Simulation summary

1. Al3Sc2In2N7 [I4/mmm], +1.5% biaxial strain in the (001) plane, other dimensions held: DFT (LDA) calculated minimum direct energy gap 0.681 eV
2. trigonal Ba2SrZr2TiO9 [P-3m1, #164]: GW (G0W0@r2SCAN) calculated minimum direct energy gap 4.511 eV
3. monoclinic B2SbAs [Cm, #8], +2% uniaxial deformation along [100]: hybrid DFT (HSE06) calculated minimum direct energy gap 1.200 eV, harmonic mean of the directional hole effective masses 0.280 m0, strain energy per atom 4.997 meV per atom, σ (uniaxial, tension positive) 5.085 GPa
4. monoclinic PbSnO3 [C2/m, #12], biaxially strained by +1.5% in the (001) plane: revPBE0 calculated minimum direct energy gap 3.988 eV; vs experiment: unstrained PbSnO3 (Fd-3m): band gap = 2.8 eV (powder, UV-vis diffuse reflectance)
5. monoclinic NaGaCr2O8 [C2/m, #12], biaxially strained by +2.4% in the (100) plane: r2SCAN0 calculated minimum direct energy gap 4.581 eV
6. Kr [Fm-3m], +1% biaxial strain in the (111) plane: DD-RSH-CAM calculated minimum direct energy gap 12.57 eV; vs experiment: unstrained Kr (solid, Fm-3m): band gap = 11.6 eV (single crystal)
7. tetragonal Bi4Ge3O12 [I4/mmm, #139], +1.5% uniaxial deformation along [110]: HSE06+D3(BJ) calculated minimum direct energy gap 3.249 eV, median ħω of optical transitions 7.924 eV; vs experiment: unstrained Bi4Ge3O12 (eulytite, I-43d): band gap = 4.1 eV (298 K, approximate value)
8. tetragonal Cd2ZnSe2Te [I-4m2, #119]: B1WC calculated minimum direct energy gap 1.394 eV
9. monoclinic BiAs3Se6 [P21/m, #11], biaxially strained by +1.5% in the (001) plane: GW (G0W0@r2SCAN) calculated minimum direct energy gap 1.144 eV
10. monoclinic Ge2SeTe [Cm, #8]: r2SCANh calculated minimum direct energy gap 1.396 eV
11. rhombohedral BeCd3TeSe3 [R3m, #160]: PBE0-1/3 calculated minimum direct energy gap 3.025 eV
12. C10H6B2F4N4 [C2/m]: HSE06+D3 calculated minimum direct energy gap 5.034 eV
13. monoclinic Sn3Si3N8 [C2, #5], +1.5% uniaxial deformation along [001]: GW (G0W0@r2SCAN) calculated minimum direct energy gap 3.035 eV
14. triclinic C6H4F8N2O6 [P-1, #2]: rVV10 calculated minimum direct energy gap 4.328 eV
15. cubic CoPSe [P213, #198]: DFT-PBEsol calculated minimum direct energy gap 1.133 eV
16. monoclinic C16H6N4O4 [P21, #4]: rVV10 calculated minimum direct energy gap 1.354 eV
17. Al5GaN5As [P1]: hybrid DFT (HSE06) calculated minimum direct energy gap 1.983 eV, harmonic mean of the directional hole effective masses 0.725 m0
18. NaLiGeTeO6 [R3]: DFT-PBEsol calculated minimum direct energy gap 3.249 eV
19. orthorhombic C4H12Si [Pnma, #62], at a pressure of 6 GPa: r2SCAN+D3(BJ) calculated minimum direct energy gap 7.024 eV
20. Sr2Bi2O7 [C2/m]: MS2 calculated minimum direct energy gap 1.614 eV
21. hexagonal SbSeBr [P63mc, #186]: DSH calculated minimum direct energy gap 1.635 eV
22. orthorhombic CdSiO3 [Pmma, #51]: vdW-DF-C09 calculated minimum direct energy gap 2.004 eV; vs experiment: CdSiO3 (P21/c): band gap = 5.1 eV (powder, 10 K, synchrotron UV-VUV luminescence excitation edge)
23. monoclinic LaBiO4 [C2/c, #15], -0.5% uniaxial deformation along [010]: hybrid DFT (HSE06) calculated minimum direct energy gap 2.666 eV, strain energy per atom 0.211 meV per atom, σ (uniaxial, tension positive) -0.681 GPa
24. tetragonal CaAs2O4 [I4/mmm, #139]: DSH calculated minimum direct energy gap 2.462 eV
25. La2ZnPtO6 [C2/m]: hybrid DFT (HSE06) calculated minimum direct energy gap 3.407 eV, harmonic mean of the directional hole effective masses 1.733 m0
26. monoclinic Pd2TeSeO6 [Cm, #8], +2% uniaxial deformation along [010]: hybrid DFT (HSE06) calculated minimum direct energy gap 2.748 eV, harmonic mean of the directional hole effective masses 2.233 m0
27. triclinic C10H6S2 [P-1, #2]: HSE06+D3 calculated minimum direct energy gap 3.352 eV
28. monoclinic Li2AlGaTe4 [Pc, #7]: hybrid DFT (HSE06) calculated minimum direct energy gap 2.661 eV
29. monoclinic BaGeAs2O8 [C2/m, #12], +1.6% (001) biaxial strain, out-of-plane dimension fixed: hybrid DFT (HSE06) calculated minimum direct energy gap 4.922 eV, median ħω of optical transitions 12.04 eV
30. C10H9BrClNO2 [P21], at 2 GPa: HSE06+D3 calculated minimum direct energy gap 4.863 eV, harmonic mean of the directional hole effective masses 3.321 m0
31. triclinic C22H10Cl4N2 [P-1, #2], at a pressure of 3 GPa: sX-LDA calculated minimum direct energy gap 1.633 eV
32. triclinic Mg2CdAs2O8 [P-1, #2]: hybrid DFT (HSE06) calculated minimum direct energy gap 4.586 eV